Computed values

Q: What does r2SCAN+rVV10 give for ZnRhPtTi (I4̄m2, #119)?
A: The near-Fermi-level density of states (DOS, window half-width ≈ 0.2 eV) is 0.328 states/eV per atom and the mean magnitude of the group velocity on the Fermi surface is 6.150 10⁵ m/s.

Q: What does PET-MAD-S 1.6 (machine-learned potential) give for smithsonite (ZnCO3) (R-3c) (at 1.5 GPa)?
A: The mean κ_lat (T = 300 K) is 5.580 W/m·K, the phonon thermal conductivity κ_ph in the plane normal to c at 300 K is 5.371 W/m·K, the c-axis component of the lattice thermal conductivity tensor at 300 K is 5.997 W/m·K and the direction-averaged lattice contribution to the thermal conductivity at 300 K with every element isotopically pure is 5.669 W/m·K.
Experimentally, ZnCO3 (R-3c) has a thermal conductivity of 3.47 W/(m K) (polycrystal, 308 K, Birch-type apparatus on machined disks). Experimentally, ZnCO3 (R-3c) at ambient pressure has a thermal conductivity of 3.43 W/(m K) (polycrystal, 97% dense, 308 K, steady state).

Task: estimate the r2SCAN meta-GGA result for NiFrH (Cmcm, #63) (in the FrPdH lattice).
Answer: computed energy band gap 0.0 eV

Task: estimate the r2SCAN meta-GGA result for Au₂InSb (R3̄m, #166).
Answer: cell volume per atom 23 Å³/atom

Q: What does r2SCAN meta-GGA give for BaHfP2O8 (C2/m) (+1.5% uniaxial strain along [001], other dimensions held)?
A: The average nearest-neighbour interatomic distance is 1.683 angstrom, the minimum first-shell distance around P is 1.513 angstrom and the longest P–neighbour distance in the first coordination sphere is 1.553 angstrom.

Q: What does HSE06 hybrid DFT give for W2GeP (P4mm)?
A: The C13 is 146.2 GPa, the C33 is 414.6 GPa, the C44 is 176.7 GPa, the Poisson's ratio from the Hill-averaged bulk and shear moduli is 0.213, the longitudinal sound velocity v_l (polycrystalline) is 5.908 km/s and the transverse acoustic velocity v_T in polycrystalline form is 3.566 km/s.

Q: What does r2SCAN+D4 give for Ga₂SiS (I4̄2d, #122) (uniaxial strain ∥ [100]: +1%)?
A: The cell volume per atom is 21 Å³/atom.

Task: estimate the PBEsol+DMFT result for orthorhombic CuGeO3 (Pmma) (-1.5% uniaxial strain along [010], other dimensions held) (remark: not the ground state).
Answer: largest local d moment surviving at long times in the paramagnet 0.858 μB and highest instantaneous on-site magnetic moment of the d electrons 0.938 μB

Q: What does DFT-LDA give for ordered Cu₂SnSTe₀.₅Se₁.₅ (P1, #1) (remark: doubtful: it includes the strain energy of another functional's geometry)?
A: The ΔE_mix vs. Cmc21 Cu₂SnSSe₂ and Cmc21 Cu₂SnSTe₂ is 5.070 meV/atom.

Task: estimate the DFT (PBEsol) result for BiAgCaSr (F4̄3m, #216).
Answer: cell volume per atom 29 Å³/atom

Q: What does HSE06 hybrid DFT give for BiLiRb₂ (Cmcm, #63) ((001) plane strained biaxially by +2%, remaining dimensions unchanged)?
A: The average nearest-neighbour interatomic distance is 3.317 angstrom, the minimum first-shell distance around Bi is 2.775 angstrom and the longest Bi–neighbour distance in the first coordination sphere is 2.775 angstrom.

Task: estimate the DFT-LDA result for Sr2PdH4 (I4/mmm).
Answer: cell volume per atom 14 Å³/atom

Q: What does r2SCAN+D3(BJ)-ATM give for ordered Hg₀.₇₅Zn₀.₂₅Se₀.₂₅S₀.₅Te₀.₂₅ (Cm, #8)?
A: The cell volume per atom is 27 Å³/atom.

Q: What does PET-OMat-S (machine-learned potential) give for ordered HgGeP₁.₅As₀.₅ (C2, #5)?
A: The cell volume per atom is 24 Å³/atom.

Q: What does TASK give for CdLuPO (R3̄m, #166)?
A: The electron band mass is 0.38 m_e.

Task: estimate the SG4 result for InAgZr (Cmcm, #63).
Answer: cell volume per atom 20 Å³/atom

Q: What does DFT (PBEsol) give for AlGaMg (Imma, #74)?
A: The near-Fermi-level density of states (DOS, window half-width ≈ 0.2 eV) is 0.376 states/eV per atom, the orientationally averaged unscreened plasma frequency is 8.604 eV and the bulk resistivity × MFP, directional mean is 8.199 10⁻¹⁶ Ω m².

Task: estimate the r2SCAN meta-GGA result for LiScPb2O6 (R3) (+0.8% uniaxial strain along [11-20]).
Answer: E_strain 0.375 meV/atom and uniaxial stress (tension positive) 1.202 GPa

Task: estimate the PET-MAD-S 1.6 (machine-learned potential) result for kotulskite (palladium monotelluride) (P6₃/mmc, #194) (biaxially strained by +1.2% in the (101̄0) plane).
Answer: cell volume per atom 22 Å³/atom
Measurements on unstrained PdTe (P63/mmc) find a volume of 21.17 Å³/atom (diffraction).

Task: estimate the PET-OMat-S (machine-learned potential) result for ordered Sc₀.₂₅Ga₀.₂₅Al₀.₅N (Cmmm, #65).
Answer: lowest zone-center optical phonon frequency (negative if imaginary) 163.7 cm⁻¹, mean κ_lat (T = 300 K) 10.33 W/m·K and direction-averaged lattice contribution to the thermal conductivity at 300 K with every element isotopically pure 10.37 W/m·K

Q: What does GAM give for ordered CuIn₀.₅Ga₀.₅S₂ (I4̄, #82) (shear strain of +1.8% between the [001] and [110] directions)?
A: The computed smallest direct gap is 0.728 eV.

Q: What does HSE06 hybrid DFT give for K2TaNbO6 (Cm) (remark: doubtful: it includes the strain energy of another functional's geometry)?
A: The enthalpy of formation is -2.7 eV/atom.

Q: What does r2SCAN meta-GGA give for ZnAgY₄ (P4/mmm, #123)?
A: The near-Fermi-level density of states (DOS, window half-width ≈ 0.2 eV) is 1.277 states/eV per atom.

Task: estimate the SevenNet-l3i5 (machine-learned potential) result for Rb2AcYS4 (P2/m) (remark: without LO-TO splitting).
Answer: highest-frequency Γ mode without LO–TO splitting 240 cm⁻¹